## Be7Ge8SiP16 [P-4]
r²SCANh results
calculated E_gap: 0.00 eV

## triclinic Al2 Cs7 In7 S16 [P1]
DFT-HSE06 results
calculated E_gap: 2.96 eV

## Lu3Hf2TiC4 [P-3m1]
DFT-r2SCAN results
calculated E_gap: 0.00 eV

## CdPd7BrF15 [P1]
r²SCAN0 results
calculated E_gap: 3.86 eV

## K4SeS [P4/mmm]
DFT-HSE06 results
calculated E_gap: 3.09 eV

## orthorhombic PbHfO3 [Pbam]
DD-r²SCANH with spin-orbit coupling results
calculated E_gap: 4.07 eV
measured: band gap = 3.4 eV (perovskite, optical measurement)

## TiV2WO10 [P21]
r²SCAN+U results
calculated E_gap: 2.43 eV

## monoclinic Be2 Mg1 S3 [Cc]
DFT-HSE06 results
calculated E_gap: 4.11 eV

## monoclinic Al6 Ga5 Li11 Mg2 O24 [C2/m]
r²SCAN0 results
calculated E_gap: 8.33 eV

## triclinic Cu1 Mg1 O10 Se3 Te1 [P-1]
r²SCAN+U+rVV10 results
calculated E_gap: 1.89 eV

## orthorhombic Ba1 O5 Ra1 W1 [Pnma]
DFT-r2SCAN results
calculated E_gap: 3.20 eV

## triclinic As17 H17 S23 [P1]
DFT-HSE06 results
calculated E_gap: 2.80 eV

## tetragonal Ni1 Pt1 Si4 [P4/mmm]
DFT-r2SCAN results
calculated E_gap: 0.00 eV

## tetragonal Au2 Ga5 Ir5 [P4mm]
DFT-r2SCAN results
calculated E_gap: 0.00 eV

## rock-salt MgS [Fm-3m]
HSEsol results
calculated E_gap: 3.79 eV

## monoclinic Ca3 Cu1 Li8 N12 P3 Sr3 [P2_1]
DFT-HSE06 results
calculated E_gap: 3.11 eV

## BaMnO2 [P3121]
r²SCANh results
calculated E_gap: 2.34 eV

## hexagonal Ba2 Sb3 Sr3 [P6_3/mcm]
DFT-HSE06 results
calculated E_gap: 0.00 eV

## tetragonal ordered In0.25Al0.75P [I-42m]
evGW0 results
calculated E_gap: 2.73 eV

## Lu3ScCr6O24 [C2]
DFT-r2SCAN results
calculated E_gap: 2.18 eV

## rhombohedral Fe12 Na12 O48 Se1 Te7 [R-3]
r²SCAN+rVV10 results
calculated E_gap: 1.98 eV

## monoclinic ordered LiTe0.5S1.5 [P2_1/c]
DFT-HSE06 results
calculated E_gap: 1.80 eV
measured: optical gap = 1.95 eV (at an unstated temperature, from the optical absorption spectrum)

## anti-Ruddlesden–Popper Ca4Bi2O
DD-RSH-CAM with spin-orbit coupling results
calculated E_gap: 1.04 eV

## orthorhombic ordered Ga0.5Al0.5Te [Cmc2_1]
an optimally tuned hybrid with spin-orbit coupling results
calculated E_gap: 2.46 eV

## La16In14HfRuO48 [P-1]
r²SCANh results
calculated E_gap: 2.10 eV

## monoclinic B1 Ca1 O5 Sb1 [C2/c]
DD-RSH-CAM with spin-orbit coupling results
calculated E_gap: 6.61 eV

## monoclinic Ce3 La6 N10 [C2/m]
DFT-r2SCAN results
calculated E_gap: 1.03 eV

## orthorhombic ordered W0.5Mo0.5Te2 [Pmmn]
DFT-HSE06 results
calculated E_gap: 1.33 eV

## monoclinic Cs1 S2 Sc1 [C2/c]
DFT-HSE06 results
calculated E_gap: 3.82 eV

## triclinic Na3 O1 Sb1 [P-1]
r²SCAN+rVV10 results
calculated E_gap: 1.28 eV

## triclinic Cu1 O6 Sc1 Y2 [P-1]
DFT-HSE06 results
calculated E_gap: 2.20 eV

## monoclinic Cd1 O13 Sn5 Zr1 [C2/m]
DFT-HSE06 results
calculated E_gap: 2.94 eV